| Crystal | Space group | Case | Functional | Remark | Result | experimental value |
|---|---|---|---|---|---|---|
| InGaAl2O6 | R3 | - | GGA-PBE | - | mean electron mass 0.31 electron masses | - |
| tetragonal BaO6SrTi2 | P4mm, No. 99 | - | GGA-PBEsol | - | calculated band gap 1.80 eV | BaO6SrTi2 (alloy, Pm-3m): band gap 3.46 eV (film, optical absorption edge) |
| monoclinic AlGa2N4Y | P2/m, No. 10 | on the lattice of YSc2AlN4 | r2SCAN+rVV10 | - | elastic Debye temperature 480.2 K | - |
| rhombohedral As3GaIn3Sb | R3m, No. 160 | +0.5% biaxial strain in the (0001) plane | DFT-LDA | - | energy relative to the unstrained cell 0.530 meV/atom; mean in-plane stress, positive in tension 0.609 GPa | - |
| tetragonal Bi2ClO4Y | P4/mmm, No. 123 | +1.5% uniaxial strain along [001] | GGA-PBE | - | mean electron mass 0.28 electron masses | - |
| trigonal AuCl6Cu5 | P3m1, No. 156 | - | GFN1-xTB (tight binding) | - | volume 21.8 Å³ per atom | - |
| orthorhombic AlCu9IrPt | Imm2, No. 44 | -3% biaxial strain in the (001) plane | PW91 | - | density of states within about 0.4 eV of the Fermi level 0.381 states/eV per atom | - |
| orthorhombic Ag5PdSn2 | Pmm2, No. 25 | +3% biaxial strain in the (100) plane | DFT-LDA | doubtful | density of states within about 0.2 eV of the Fermi level 0.282 states/eV per atom | - |
| rhombohedral Mo3N2 | R3m, No. 160 | - | PET-OMat-S (machine-learned potential) | - | lowest optical phonon at the zone centre (negative if imaginary) 67.24 cm⁻¹ | - |
| rhombohedral NaSeTeY | R3m, No. 160 | - | HSE06@PBE | - | calculated smallest direct gap 3.132 eV | - |
| tetragonal BGaP2 | P-4m2, No. 115 | - | GGA-PBEsol | - | volume 15.5 Å³ per atom | - |
| full-Heusler NbFe2Al | Fm-3m | - | r²SCAN | - | volume 12.8 Å³ per atom | - |
| Ti4TeS3 | P-6m2 | +3% shear strain between [1-100] and [11-20] | r²SCAN | - | mean distance to the nearest neighbour 2.512 Å; shortest distance from Ti to its first shell of neighbours 2.466 Å; longest distance from Ti to its first shell of neighbours 2.780 Å | - |
| rhombohedral BiFe2LaO6 | R3, No. 146 | - | PET-OMat-S (machine-learned potential) | - | bulk modulus 120 GPa | - |
| cubic O4Rh3 | Fd-3m, No. 227 | - | GGA-PBEsol | - | density 7.772 g/cm³; mean distance to the nearest neighbour 2.040 Å; lattice constant a 8.605 Å; mean distance from the Rh site to its first shell of neighbours 2.045 Å | - |
| cubic Cr2O4Zn | Fd-3m, No. 227 | -1.2% biaxial strain in the (001) plane | GGA-PBEsol | not the ground state | largest spin moment on one atom 2.384 μB; energy relative to the unstrained cell 2.275 meV/atom; mean in-plane stress, positive in tension -3.158 GPa | - |